LuPd2Sn intermetallic (space group No. 225) | rev-vdW-DF2 | atomic volume: 19.0 Å³/atom; vs experiment: volume = 18.34 Å³/atom (diffraction)